Sn2S3Se (space group Pm), sheet, 1 layer; PBEsol+D3(BJ) (remark: doubtful); IP 6.16 eV
L11 PtAg(11-20) surface, film 8.3 angstroms in thickness; PBEsol; E_vac − EF 4.80 eV
WRuO4 (space group Cmmm), (010) surface, 10.2 Å film; PBEsol; mean distance to the closest neighbouring atom 1.938 Å; film thickness measured between the outermost atomic centers 9.524 Å; shortest interatomic distance 1.919 Å
phenacite-type germanium(IV) nitride(0001) surface, film 4.7 angstroms in thickness; PBEsol; theoretical electronic band gap 0.35 eV
orthorhombic Ti2NbTaSi4 (space group Pmmm), neutral Ta vacancy, 32 atoms per supercell; PBE; density of states within about 0.4 eV of the Fermi energy 0.600 states/eV per atom
hexagonal CuAl2SiN4(11-20) surface (space group P-6m2), film 6.3 angstroms in thickness; PBEsol; IP 5.19 eV
zinc-blende SiGe (space group F-43m), (110) surface, 5.9 Å film, hydrogen-capped; PW91; IP 4.77 eV
orthorhombic HfTi3N2(010) surface (space group Amm2), film 7.0 angstroms in thickness; PBEsol; E_vac − EF 3.64 eV
rock-salt chromium monotelluride, Mn substitutional on Cr, substituted fraction x = 1/16; PBE; substitution energy E_sub -0.16 eV
In2SeS (space group R3m); LDA (remark: doubtful: it includes the strain energy of another functional's geometry); enthalpy of formation -0.55 eV/atom
monoclinic AgGaSeTe(010) surface (space group Cc), film 8.6 angstroms in thickness; PET-OMAD-S (machine-learned potential); surface formation energy 0.29 J m⁻²
Ga2SbP (space group P-4m2); PET-MAD-S 1.6 (machine-learned potential); bulk modulus 61 GPa
MgCdSe2 (space group R3m), (11-20) surface, 4.3 Å film; PBEsol; mean distance to the closest neighbouring atom 2.522 Å; film thickness measured between the outermost atomic centers 2.604 Å; shortest interatomic distance 2.500 Å
monoclinic SnPtS4 (space group C2/m), 2D form, thickness of 3 layers; PBE0@PBE; theoretical electronic band gap 2.37 eV
PbSrHfTiO6 (space group Pmm2), Ni substituting for Hf, 1 in 4; PBE+U; theoretical max. energy gap near EF 1.671 eV; theoretical electronic gap between occupied and empty levels 0.399 eV
β-Si3N4 (space group P63/m), (0001) surface, 7.3 Å film; HSE06; theoretical direct band gap 3.278 eV [experiment: bulk Si3N4 (cubic spinel, Fd-3m): band gap 4.8 eV (powder, soft X-ray absorption and emission spectroscopy)]
trigonal Ga3PAsSb(11-20) surface (space group P3m1), film 8.1 angstroms in thickness; LDA (remark: doubtful: it includes the strain energy of another functional's geometry); surface formation energy 0.69 J m⁻²
rutile-type silicon dioxide, F substitutional on O, 12.5% F substitution; optB86b-vdW (remark: doubtful: the moment doesn't fit the electron count, so bands are partly filled on this k-mesh); total spin magnetic moment of the cell 0.660 μB; largest single-site spin moment (m_max) 0.244 μB
WMoSe4 (space group P-6m2), neutral W-on-Se antisite (next to 3 Mo), 24-atom cell; PBEsol; theoretical max. energy gap near EF 0.627 eV; theoretical electronic gap between occupied and empty levels 0.000 eV [experiment: Mo0.5W0.5Se2 (monolayer, P63/mmc): optical gap 1.65 eV (monolayer, 12 K, photoluminescence)]
monoclinic Mg2Zn4S3Te3 (space group Cm); PBEsol; average volume per atom 24.7 Å^3/atom
CoCuAl2, (110) film, about 10 Å thick; r2SCAN (remark: doubtful); E_vac − EF 4.72 eV
zinc-blende aluminium phosphide(110) surface, film 7.8 angstroms in thickness; PBE; electron affinity 4.32 eV
cubic Mg3ZnO4 (space group Pm-3m), neutral Zn vacancy, 32 atoms per supercell; r2SCAN; total spin magnetic moment of the cell 2 μB; largest single-site spin moment (m_max) 0.138 μB
orthorhombic nickel monoboride(001) surface (space group Cmcm), film 7.4 angstroms in thickness; MACE-MPA-0 (machine-learned potential); surface formation energy 2.82 J m⁻²